Calculated properties

We ran r2SCAN on B substituting for N in Ti2CN in R-3m (1 in 7) and found that its density of states within about 0.4 eV of the Fermi level is 0.271 states/eV per atom.
We ran PBEsol on Li incorporated on the Ba sublattice in cubic barium metastannate in #221 (1 out of 8) and found that its substitution energy is 5.0 eV.
We ran PBE on Zn incorporated on the In sublattice in rhombohedral InAlS3 in #155 (1 out of 6) and found that its largest spin moment on one atom is 0.079 μB.
Measurements on GaSb (P63mc) find a band gap of 0.84 eV (nanostructure, monochromated valence EELS onset). We ran r2SCAN on a (10-10)-oriented wurtzite gallium(III) antimonide surface (t_film = 15.2 Å) and found that its calculated band gap is 0.6 eV.
We ran PBEsol on monoclinic Ga2AlPAs2 in #6 and found that its mean electron effective mass is 0.08 electron masses.
We ran HSE06 on a (11-20)-oriented rhombohedral Li4SSe surface in #166 (t_film = 6.2 Å) and found that its calculated band gap is 3.9 eV.
When Mo incorporated on the Nb sublattice in trigonal niobium disilicide (NbSi2) in #151 (1 out of 9) is calculated with PBEsol, the density of states within about 0.4 eV of the Fermi level is 0.327 states/eV per atom.
When GeBiSbTe4 (trigonal, R-3m) is measured, the band gap is 0.2 eV. We ran GLLB-SC on monoclinic GeBiSbTe4 in #11 and found that its calculated smallest direct gap is 0.747 eV.